MACE-MPA-0 (machine-learned potential) predicts that NiPdGe2 (Pmn21) (2 + 2 superlattice) has a bulk modulus of 116 GPa. BLYP gives Co2FeMnNi2Pt2 (Pmmm) (1/1 superlattice) a volume of 13.2 Å³/atom. hybrid DFT (HSE06) gives CGd (Fm-3m) a largest spin moment on one atom of 6.891 μB. revPBE gives BaClF (P4/nmm) an electron effective mass of 0.61 m_e. rev-vdW-DF2 gives a freestanding sheet of CGe (double layer, interlayer rotation 180°, C–C eclipsed across the interface) an ionization potential of 4.84 eV. DFT (PBE) predicts that FeMnSi4W2 (Pmm2) (1/1 superlattice) has a density of states within about 0.4 eV of the Fermi level of 0.630 states/eV per atom, a spin polarisation near the Fermi level of -1.81 % and a largest spin moment on one atom of 1.356 μB. DFT (PBEsol) gives GeSi6Sn (P3m1) (2/2 superlattice) a density of 3.412 g/cm³, a mean distance to the nearest neighbour of 2.391 Å, a lattice constant a of 3.936 Å, a lattice constant c of 26.11 Å, a mean distance from Sn to its 4 nearest neighbours of 2.524 Å and a mean distance from Ge to its 4 nearest neighbours of 2.411 Å. DFT (PBEsol) gives Pb2FeSe2Te (P3m1) a density of 8.229 g/cm³, a mean distance to the nearest neighbour of 2.852 Å, a lattice constant a of 4.107 Å, a lattice constant c of 10.44 Å and a mean distance from Fe to its 6 nearest neighbours of 2.724 Å. rVV10 gives a sheet of SnS2 (two layers, parallel, S over S) an electron affinity of 5.43 eV. PET-MAD-S 1.6 (machine-learned potential) gives Ag2BiLi4Sb (P4/nmm) (2/2 superlattice) (remark: doubtful: the cells may differ in a second way, such as a distortion that only some of them made, so their differences needn't come from the stated change) a volume of 18.4 Å³/atom. PBEsol+D3 gives a sheet of Ga2SeS (two layers, turned 180°, S over Ga) (remark: doubtful) an electron affinity of 3.61 eV. DFT (r2SCAN) predicts that a freestanding sheet of MoSSe (180°-twisted bilayer, Se-on-S stacking) (remark: doubtful) has an ionization potential of 6.20 eV. DFT-LDA predicts that BaHfO6SnSr (P4mm) (1/1 superlattice) (remark: doubtful) has a hole mass (harmonic mean over directions) of 1.305 m_e. LAK gives BiNi2Sn (P-3m1) (2/2 superlattice) (remark: doubtful: it includes the strain energy of another functional's geometry) a formation energy of 0.12 eV/atom. DFT (PBEsol) gives BaGa4 (I4/mmm) a volume of 21.7 Å³/atom. Experiment gives BaGa4 (I4/mmm) a volume of 22.48 Å³/atom (diffraction). DFT (PBE) predicts that Al2CoNi (P4/mmm) (remark: doubtful: it includes the strain energy of another functional's geometry) has a formation energy of -0.60 eV/atom. DFT (PBE) gives Au2CuPdIn3Sn (Pmm2) (3 + 3 superlattice) a mean distance from Pd to its 9 nearest neighbours of 2.844 Å. PBE+D3(BJ) predicts that a sheet of BiSbSe3 (two layers, turned 180°, Se over Bi) has a binding energy of the two layers of 0.381 J/m². DFT-LDA predicts that a sheet of SnZnSe2 (two layers, parallel, Se over Se) (remark: doubtful) has an electron affinity of 6.07 eV. SCAN gives CoPtNi (P3m1) a density of states within about 0.4 eV of the Fermi level of 0.901 states/eV per atom, a spin polarisation near the Fermi level of -66.50 % and a largest spin moment on one atom of 1.984 μB. PBEsol+D3 predicts that Br6CdCs2Pb (P4/mmm) (2/2 superlattice) has a volume of 35.5 Å³/atom. r2SCAN+D3(BJ) predicts that Sr2SeS (P4/mmm) (1 + 1 superlattice) has a calculated band gap of 2.76 eV. HSE06@PBE gives AlGaN2 (P3m1) (3/3 superlattice) a calculated band gap of 3.71 eV. DFT (PBEsol) gives Al2O3 (Cmc2_1) (remark: doubtful) a hole mass (harmonic mean over directions) of 7.755 m_e.